Calculated properties

Formula & Space group & Case & Theory & Result & measured \\
\hline
VCoNiSi₃ & R3m, No. 160 & +3.6% uniaxial strain along [0001] & r2SCAN meta-GGA & lattice parameter along the a axis 3.750 Å; lattice parameter c 38.98 Å; ρ_calc 5.305 g/cm3; average distance from each atom to its closest neighbor 2.322 Å; shortest V nearest-neighbour distance 2.304 Å; distance from V to its farthest first-shell neighbor 2.707 Å & - \\
MnFeO₂ & I4₁/amd, No. 141 & - & r2SCAN+rVV10 & density of states within about 0.2 eV of the Fermi energy 0.479 states/eV per atom; spin polarization near the Fermi level -72.89 %; largest local spin magnetic moment μ_spin 4.449 μ_B & - \\
tetragonal perovskite BaTiO₃ & - & -0.5% uniaxial strain along [001] & vdW-DF-cx & atomic volume 12.8 Å^3/atom & unstrained BaTiO3 (P4mm): volume 12.85 Å³/atom (diffraction) \\
HgMg3S2Se2 & Pmm2 & - & PET-MAD-S 1.6+D3(BJ) (machine-learned potential) & lowest ω_opt(Γ) (< 0 if imaginary) 33.26 cm⁻¹ & - \\
Ag₃Cl₂Br & I4/mmm, No. 139 & - & GFN1-xTB (tight binding) & atomic volume 22.9 Å^3/atom & - \\
CaHgSb & P6̄2m, No. 189 & - & MACE-MPA-0 (machine-learned potential) & formation energy per atom -0.57 eV atom⁻¹ & - \\
Ge₂Si & P3m1, No. 156 & - & DFT (PBE) & calculated energy band gap 0.48 eV & - \\
TaNbCo6 & P4/mmm & +2.4% biaxial strain in the (100) plane, other dimensions held & DFT (PBE) & calculated energy band gap 0.00 eV & - \\
ordered ZnS₀.₅Se₀.₅ & P3m1, No. 156 & +2% biaxial strain in the (0001) plane & DFT (PBE) & atomic volume 22.4 Å^3/atom & - \\
AlN & F-43m & - & GW (G₀W₀@PBE) & calculated energy band gap 4.63 eV & band gap 5.34 eV (zincblende) \\
MoWN2 & P-6m2 & - & DFT (PBEsol) & lattice parameter along the a axis 2.849 Å; lattice parameter c 11.41 Å; ρ_calc 12.74 g/cm3; average distance from each atom to its closest neighbor 2.156 Å; shortest W nearest-neighbour distance 2.143 Å; distance from W to its farthest first-shell neighbor 2.184 Å & - \\
Co₄NiAl₅ & P4/m, No. 83 & -2.4% biaxial strain in the (001) plane & DFT (PBE) & density of states within about 0.2 eV of the Fermi energy 0.517 states/eV per atom; spin polarization near the Fermi level 23.09 %; largest local spin magnetic moment μ_spin 0.262 μ_B; E(ε) − E(0) 7.468 meV atom⁻¹; mean in-plane stress σ∥ (positive = tensile) -4.348 GPa & - \\
In₃GaN₂As₂ & P4̄m2, No. 115 & +2% biaxial strain in the (100) plane, other dimensions held & DFT (PBEsol) & average distance from each atom to its closest neighbor 2.298 Å; shortest N nearest-neighbour distance 2.132 Å; distance from N to its farthest first-shell neighbor 2.258 Å & - \\
CoRhO₃ & Cmcm, No. 63 & - & PBE+U & lattice parameter along the a axis 3.224 Å; lattice constant b 5.484 Å; lattice parameter c 12.42 Å & - \\
YZn₂ & Fd3̄m, No. 227 & - & DFT (PBEsol) & formation energy per atom -0.36 eV atom⁻¹ & YZn2 (Imma): formation enthalpy -0.4968 eV/atom (powder, 298 K, zinc vapour pressure by dew point) \\
Li₄NbAg₃O₈ & C2/m, No. 12 & - & DFT (PBEsol) & density of states within about 0.4 eV of the Fermi energy 0.308 states/eV per atom & - \\